Simulation summary

* BaGaSnH (space group P3m1, no. 156), (11-20) surface plane, t_film = 4.5 Å: r2SCAN z_max − z_min of the slab's atomic positions 4.358 Å, closest atom–atom distance 1.644 Å
* Ru2FeAl (space group R-3m, no. 166), manganese-for-ruthenium substitution (MnRu), 1 out of 16: PBEsol density of states N(E) averaged over approximately E_F ± 0.4 eV 0.729 states/eV per atom, spin polarisation near the Fermi level -1.84 %, net μ_spin per cell 0.829 μ_B, highest spin moment of any atom 2.757 μ_B
* TiNb2Mo (space group Fm-3m, no. 225), (110) surface plane, t_film = 6.8 Å: optB88-vdW (remark: doubtful: it includes the strain energy of another functional's geometry) γ_surf 2.28 J/m^2
* Au4In3SbO8 (space group R-3m, no. 166): SevenNet-0 (machine-learned potential) elastic stiffness constant C44 9.47 GPa, maximum zone-centre phonon frequency ω_max of the modelled cell 561.3 1/cm, enthalpy of mixing ΔH_mix from the R-3m end members AuInO2 and AuSbO2 -6.727 meV atom⁻¹, Poisson's ratio from the Hill-averaged bulk and shear moduli 0.402, v_L (polycrystal) 3.808 km/s, polycrystalline transverse sound velocity 1.539 km/s
* Al2SiSe (space group I-42d, no. 122), (110) surface plane, t_film = 10.1 Å: HSE06 electron affinity (EA) 4.39 eV
* Hf3Cu (space group P4/mmm, no. 123), (110) surface plane, t_film = 6.6 Å: PBEsol density of states N(E) averaged over approximately E_F ± 0.2 eV 1.413 states/eV per atom
* Mg4Au3Ga (space group P4/mmm, no. 123), (110) surface plane, t_film = 6.9 Å: PBEsol workfunction 4.05 eV
* Cs2TlSb (space group Imm2, no. 44), (100) surface plane, t_film = 9.2 Å: PBEsol electron affinity (EA) 1.23 eV
* rock-salt PbSe (space group Fm-3m), Pt substituting for Pb, 12.5% Pt: HSE06 computed largest E_g near the Fermi energy 0.501 eV, computed HOMO-LUMO gap 0.501 eV; vs experiment: undoped PbSe (Fm-3m): band gap = 0.26 eV (295 K, optical absorption edge)
* CaSnN2 (space group R-3m): PBEsol volume per atom 13.0 Å³ per atom
* Cd4ZnSe2S3 (space group P1, no. 1): r2SCAN heat of formation -0.80 eV/atom
* CsHg2GaSe4 (space group I222, no. 23), (010) surface plane, t_film = 12.4 Å: LDA (remark: doubtful: it includes the strain energy of another functional's geometry) γ_surf 0.23 J/m^2